DFT results

AgPN2 in I-42d, No. 122 by GAM => average volume per atom 11.5 A^3/atom
chalcopyrite-type zinc silicon diphosphide by DFT-PBEsol => ρ_calc 3.443 g cm⁻³, average nearest-neighbor distance ⟨dNN⟩ 2.278 Å, length of lattice vector a 5.357 Å, c lattice constant 10.45 Å, average Si-site bond length (4 nearest neighbors) 2.255 Å [experimental value: density 3.35 g/cm³ (chalcopyrite, pycnometric), a = 5.399, c = 10.45 Å (chalcopyrite, single crystal X-ray diffraction)]
Ge5Si3 in Pm, No. 6, +3.6% biaxial strain in (001), no Poisson relaxation by DFT-r2SCAN (remark: without LO-TO splitting) => maximum zone-center phonon frequency (no LO-TO splitting) 387 1/cm
MgAlGaSnAs4 in I-4, at 3 GPa by DFT-HSE06 => average volume per atom 24.1 A^3/atom
W2AlGaS8 in Cm, No. 8 by DFT (LDA) => near-Fermi-level density of states (DOS, window half-width ≈ 0.4 eV) 0.210 states/eV per atom
Ti3Mo2 in I4/mmm, No. 139 by DFT-r2SCAN => length of lattice vector a 3.230 Å, c lattice constant 15.53 Å, ρ_calc 6.878 g cm⁻³, average nearest-neighbor distance ⟨dNN⟩ 2.678 Å
Nb6IrAl in Pm-3, No. 200, in the unit cell of W6IrAl by HSE12 => theoretical E_gap 0.00 eV
Zn5STe4 in Imm2, No. 44 by DFT-r2SCAN => theoretical E_gap 1.47 eV
Sr2RuTlO6 in Fm-3m, No. 225 by DFT-r2SCAN (remark: not the ground state; without LO-TO splitting) => maximum zone-center phonon frequency (no LO-TO splitting) 803 1/cm
LiHfIrSn in F-43m, No. 216 by DFT (LDA) => electron effective mass 1.08 m0
MgHg3SSe2Te in Cm, No. 8, +2.4% isotropic strain within the (100) plane by DFT-r2SCAN (remark: without LO-TO splitting) => maximum zone-center phonon frequency (no LO-TO splitting) 304 1/cm
Au2SnSb in R-3m by DFT-PBEsol => K0 91 GPa
Co5Al4Si in P4/mmm, No. 123 by WC => theoretical E_gap 0.00 eV
fluorite-type cobalt disilicide by HISS => average volume per atom 12.2 A^3/atom [experimental value: volume 12.87 Å³/atom (diffraction)]
rock-salt NaBr in Fm-3m by DFT (LDA) => theoretical E_gap 4.08 eV [experimental value: band gap 7.1 eV]
MgScIrCu in F-43m, No. 216 by DFT (LDA) => average volume per atom 15.1 A^3/atom